crystal & space group & case & measured & functional & result \\
\hline
Hf2Sn3O10 & Cmmm & - & - & r2SCAN meta-GGA & calculated E_g^dir 3.169 eV \\
KSrCO3F & P-6m2 & +3% biaxial strain in the (11-20) plane & unstrained KSrCO3F (P-6m2): a = 5.26, c = 4.696 Å & DFT (PBE) & unit-cell parameter a 5.424 angstrom; lattice constant c 4.909 angstrom; density 2.800 g/cm^3; mean nearest-neighbour distance 1.876 angstrom; shortest center-to-vertex distance in the C coordination polyhedron 1.302 angstrom; distance from C to its farthest first-shell neighbor 1.309 angstrom \\
beta-NaS & - & under 6 GPa & - & DFT (PBE) & lowest zone-centre optic mode frequency (negative when imaginary) 93.08 1/cm; ε_∞ (isotropic average) 4.540; mean long-wavelength refractive index 2.131 \\
LaSnPd2 & P4/mmm & - & - & DFT (PBE) & enthalpy of formation -0.7 eV per atom \\
InGaAlSb3 & P3m1 & - & - & PET-MAD-S 1.6 (machine-learned potential) & volume per atom 31 A^3/atom \\
SrCaCo2O4 & I4/mmm & - & - & r2SCAN meta-GGA & magnetic moment per atom 0.6 Bohr magnetons per atom \\
FeB-type TiSi & - & - & - & DFT (PBEsol) & average DOS within approximately ±0.2 eV of the Fermi level 0.298 states/eV per atom \\
Na4TeO5 & P-1 & +2.4% biaxial strain in the (001) plane & - & MACE-MPA-0 (machine-learned potential) & strain energy E_s 4.502 meV atom⁻¹; avg. in-plane stress (+ = tension) 2.127 GPa \\
BaLaSi4 & P2/m & - & - & PET-OMAD-S (machine-learned potential) & compression modulus 67 GPa \\
In3GaN4 & Cm & - & - & mBJ & calculated E_g^dir 1.204 eV \\
sinoite (Si2N2O) & - & biaxial ε_∥ = -2.4%, (010) plane & - & DFT (PBEsol) & distance from O to its farthest first-shell neighbor 1.625 angstrom; perpendicular strain ε_⊥ along the (010) normal 1.024 % \\
HgCd2S2Se & P3m1 & -0.8% biaxial strain in the (0001) plane & - & PET-OMat-S (machine-learned potential) & strain energy E_s 0.985 meV atom⁻¹; avg. in-plane stress (+ = tension) -0.709 GPa \\
LiSbTe2 & Imma & - & - & DFT (PBEsol) & enthalpy of formation -0.4 eV per atom \\
SrSn3Te4 & Pm-3m & - & - & SevenNet-0 (machine-learned potential) & lowest zone-centre optic mode frequency (negative when imaginary) -41.12 1/cm \\
Ta2VRu3Si3 & Amm2 & keeping the Zr2VRu3Si3 lattice & - & DFT (PBEsol) & mean nearest-neighbour distance 2.519 angstrom; mean bond length between the Ta site and its 11 nearest neighbours 2.824 angstrom \\
TiAu2 & I4/mmm & biaxial ε_∥ = -0.8%, (001) plane & - & MACE-MPA-0 (machine-learned potential) & strain energy E_s 1.985 meV atom⁻¹; avg. in-plane stress (+ = tension) -2.307 GPa \\